PBEsol gives MnTe (manganese telluride) in I-4m2 (under 3 GPa pressure) a cell volume per atom of 27.5 Å3/atom. In the lab, MnTe (P63/mmc) at ambient pressure shows a volume of 26.62 Å³/atom (diffraction).
LAK gives CrVO4-type O4PV in Cmcm (AFM stacking of FM (001) layers) (remark: doubtful: it includes the strain energy of another functional's geometry) an energy relative to the ferromagnetically initialized configuration of 8.20 meV per V atom.
PBE predicts that InGaAlN3 (indium gallium aluminum nitride) in P3m1 (-0.75% equibiaxial strain in (0001)) has a cell length a of 3.267 Å, a c-axis lattice parameter of 8.188 Å, a volumetric mass density of 5.562 g/cm³, an avg. NN distance rNN of 1.964 Å, a smallest first-neighbour distance of gallium of 1.974 Å and a longest Ga bond length in the first coordination shell of 1.997 Å.
PBEsol predicts that GaAl6Sb7 (gallium aluminum antimonide) in I-4m2 ((001) in-plane biaxial strain of +1%, no out-of-plane cell relaxation) has an electron effective mass of 0.11 m_0.
TPSS predicts that a 2D form of BrNZr (strained +2% along both in-plane axes) has an electron affinity χ of 4.68 eV.
PBE predicts that hematite (Fe2O3) (+1.5% equibiaxial strain in (0001)) (remark: doubtful: the run may have ended in a false, metastable or unconverged electronic or spin state) has a calculated energy gap of 0.35 eV. In the lab, Fe2O3 (hematite, R-3c) shows a band gap of 2.1 eV (n-type).
PBE gives InAlN2 (indium aluminum nitride) in Cm ((001) in-plane biaxial strain of +1.6%, no out-of-plane cell relaxation) a harmonic average of the effective mass of holes over crystal directions of 0.476 m_0.
PET-MAD-S 1.6 (machine-learned potential) predicts that InAl5P3As3 in Cm has an incompressibility of 70 GPa.
GFN1-xTB (tight binding) predicts that C6GeSi5 in P31m has a cell volume per atom of 11.5 Å3/atom.
PBEsol predicts that NaAg4Sb2 in R-3m (+1.5% uniaxial strain along [1-100]) has a cell length a of 4.677 Å, a c-axis lattice parameter of 24.62 Å, a volumetric mass density of 7.556 g/cm³, an avg. NN distance rNN of 2.857 Å, a smallest first-neighbour distance of silver of 2.769 Å and a longest Ag bond length in the first coordination shell of 3.515 Å.
LDA predicts that LiBiO3 in R3c has a C33 of 155.6 GPa, a C44 of 77.33 GPa, a ν (Hill average) of 0.226, a longitudinal sound velocity vl (polycrystalline) of 4.870 km s⁻¹, a transverse elastic wave velocity in the polycrystal of 2.898 km s⁻¹ and a Debye temperature ΘD from the average sound velocity of 423.9 K.
PBEsol predicts that BiH2INa2 in Pm has a formation energy of -0.51 eV atom⁻¹.
PBE+D3(BJ) gives BaGe2MgO8Sr2 in P-3m1 (-1.5% equibiaxial strain in (0001)) (remark: doubtful) a harmonic average of the effective mass of holes over crystal directions of 1.597 m_0.
PBEsol gives CrTaC2 in R-3m (spins ferromagnetic) a cell length a of 3.075 Å, a c-axis lattice parameter of 14.32 Å, a volumetric mass density of 10.92 g/cm³ and an avg. NN distance rNN of 2.116 Å.
PBE gives Hf2CoPd2Si4 (hafnium cobalt palladium silicide) in Imm2 a cell volume per atom of 17.0 Å3/atom.
WC gives body-centered cubic W a cell volume per atom of 15.8 Å3/atom. Experimentally, it has a volume of 15.85 Å³/atom (diffraction).
PBEsol gives a 2D form of CdCl2 (cadmium chloride) (+1% in-plane uniaxial strain perpendicular to the shortest lattice vector) a lowest Γ-point phonon frequency excluding acoustic modes (imaginary reported as negative) of 123.9 cm-1.
PBE gives CsRbZrCl6 (cesium rubidium zirconium chloride) in F-43m (+1.6% axial strain in the [110] direction) (remark: doubtful) a harmonic average of the effective mass of holes over crystal directions of 2.173 m_0.
PBEsol predicts that Ba2HgFeS4 (barium mercury iron sulfide) in P4/mmm has a C13 of 17.29 GPa, a C33 of 52.24 GPa, a C44 of 3.10 GPa and a largest atomic spin magnetic moment of 2.723 Bohr magnetons.
PBEsol predicts that AsNb3P3Ta in Cm (+2% equibiaxial strain in (001)) has a cell length a of 12.09 Å, a lattice parameter b of 3.419 Å, a c-axis lattice parameter of 6.589 Å, a volumetric mass density of 7.989 g/cm³, an avg. NN distance rNN of 2.537 Å and a smallest first-neighbour distance of tantalum of 2.527 Å.
PET-OMat-S (machine-learned potential) gives HgMnTe2 (mercury manganese telluride) in Pmmm a highest Γ-point phonon frequency of the simulation cell of 135.0 cm-1.
PBEsol predicts that Ti3VO8 (titanium vanadium oxide) in Cmmm ((100) in-plane biaxial strain of +2.4%, no out-of-plane cell relaxation) has a calculated energy gap of 0.00 eV.
PBEsol gives Cs2AgBiBr6 (cesium silver bismuth bromide) in P4/mmm (+1.5% axial strain in the [100] direction) an energy relative to the unstrained structure of 0.912 meV/atom and an axial stress under uniaxial loading (tensile positive) of 0.557 GPa.
LDA predicts that CoAl2 intermetallic in P-3m1 (under 4 GPa pressure) has a cell volume per atom of 12.6 Å3/atom.